ωB97X predicts that NBrCl (No. 2) (biaxial ε_∥ = +2.4%, (100) plane) has a computed electronic band gap of 8.2 eV.
r2SCAN predicts that Ti2O (P42/mnm) has a DOS near E_F (about ±0.2 eV) of 0.605 states/eV per atom, a Drude plasma energy ħω_p averaged over directions of 3.964 eV, an ab-plane unscreened plasma frequency of 3.986 eV, a Drude plasma energy ħω_p along the c axis of 3.921 eV, an orientation-averaged ρλ product of 11.44 10⁻¹⁶ Ω m² and a resistivity–mean free path product in the basal plane of 11.51 10⁻¹⁶ Ω m².
LDA predicts that alpha-ThSi2-type LaGe2 has a cell volume per atom of 23 Å³/atom.
r2SCAN predicts that Ge2Si (P3m1) (-2.25% biaxial strain in the (0001) plane) has an a-axis length of 3.861 Å, a lattice constant c of 9.750 Å, a ρ of 4.572 g/cm^3, an average nearest-neighbour interatomic distance of 2.381 Å, a shortest Si nearest-neighbour distance of 2.373 Å and a maximum distance from Si to its first-shell neighbors of 2.398 Å.
B3LYP predicts that SrLi6F8 (No. 148) has a computed minimum direct band gap of 10.09 eV.
HSE06 gives GeSe (P3m1) a computed minimum direct band gap of 1.429 eV. Experimentally, GeSe (Pnma) has a smallest direct gap of 1.15 eV (single crystal, room-temperature absorption).
GW (G0W0@r2SCAN) gives AgIrS2 (No. 160) a computed minimum direct band gap of 0.922 eV.
PET-OMat-S (machine-learned potential) predicts that Na2AuH5 (No. 107) (remark: without LO-TO splitting) has an ω_max(Γ) of 2009 1/cm.
r2SCAN predicts that InAl2N3 (No. 9) has a static dielectric constant of 9.
HSE12 gives Al4GaPAs4 (No. 160) an electron effective mass m* of 0.32 m_0.
PBEsol gives pyrite-type MgO2 (remark: without LO-TO splitting) an ω_max(Γ) of 904 1/cm.
PET-OMAD-S (machine-learned potential) predicts that Sc3Te (No. 63) has a bulk modulus of 65 GPa.
PBEsol predicts that In2Ga5AlAs8 (No. 156) has a C44 of 28.56 GPa, a ν_VRH of 0.269, a H_V (empirical estimate) of 5.283 GPa, a polycrystalline longitudinal sound velocity of 4.614 km s⁻¹, a transverse acoustic velocity v_T in polycrystalline form of 2.594 km s⁻¹ and a Debye temperature from elastic constants of 297.7 K.
HSE06+D3(BJ) gives Mo3S3Se2Te (No. 156) (uniaxial [1-100] strain of +1.6%) an elastic strain energy of 2.960 meV per atom and a σ (uniaxial, tension positive) of 3.162 GPa.
PBEsol predicts that RuRhNiAl3 (No. 99) has a cell volume per atom of 13 Å³/atom.
vdW-DF-C09 gives SrZn2P2 (P-3m1) (at 12 GPa) a computed electronic band gap of 0.6 eV. Experimentally, SrZn2P2 (P-3m1) has an optical gap of 1.7 eV (an indirect gap, at an unstated temperature, from a diffuse-reflectance Tauc plot, on a powder).